When Cd6BeS3Te4 (R3m) (at 4 GPa) is calculated with PET-OMat-S (machine-learned potential), the mean atomic volume is 27.6 A^3/atom. We ran HSE06 on PtCoFe<sub>2</sub>La<sub>2</sub>B<sub>4</sub> (C222) and found that its mean atomic volume is 14.0 A^3/atom. When Nb4Ta3Mo2 (P-3m1) (at 4 GPa) is calculated with PBEsol, the mean atomic volume is 16.7 A^3/atom. When CrZn<sub>12</sub> intermetallic (Im-3) is calculated with HSE06 (remark: not the ground state; doubtful), the mean atomic volume is 15.9 A^3/atom. When C<sub>12</sub>H<sub>14</sub>Cl<sub>2</sub>N<sub>2</sub>O<sub>8</sub> (P-1) is calculated with PET-OMat-S+D3(BJ) (machine-learned potential), the mean atomic volume is 10.0 A^3/atom. In the lab, C12H14Cl2N2O8 (P-1) shows a volume of 10.17 Å³/atom (120 K, diffraction). When Sc2Ge2O7 (P43212) is calculated with PBEsol, the mean atomic volume is 11.5 A^3/atom. When Sr<sub>3</sub>Pd<sub>3</sub>Ga<sub>2</sub>Sn intermetallic (Cm) is calculated with SevenNet-l3i5 (machine-learned potential), the mean atomic volume is 24.1 A^3/atom. When Ta<sub>3</sub>TiC<sub>2</sub>Pb<sub>2</sub> (P3m1) is calculated with rMS-RPBEl, the mean atomic volume is 16.1 A^3/atom.